We ran Boltzmann equation in PET-MAD, on a structure that the potential relaxed and DFT didn't on GaLiO2 (R-3m) (temperature: 300) and found that its mean LTC at 300 K (phonon Boltzmann equation, machine-learned force field) is 9.87 W/(m·K), its phonon thermal conductivity in the direction of highest conductivity at 300 K from Boltzmann transport calculations with an ML potential is 11.97 W/(m·K), its smallest eigenvalue of κ_lat (ML potential, phonon BTE, T = 300 K) is 5.68 W/(m·K), its κph anisotropy ratio (max/min, 300 K, MLFF + BTE) is 2.11, its mean phonon thermal conductivity κph at 300 K for isotopically pure material (Boltzmann transport, machine-learned force field) is 9.99 W/(m·K) and its avg. phonon linewidth/frequency (300 K, BTE, ML potential) is 3.80 %. Experiment gives GaLiO2 (Pna21) a thermal conductivity of 17 W/(m K) (single crystal, 295 K, 3-omega).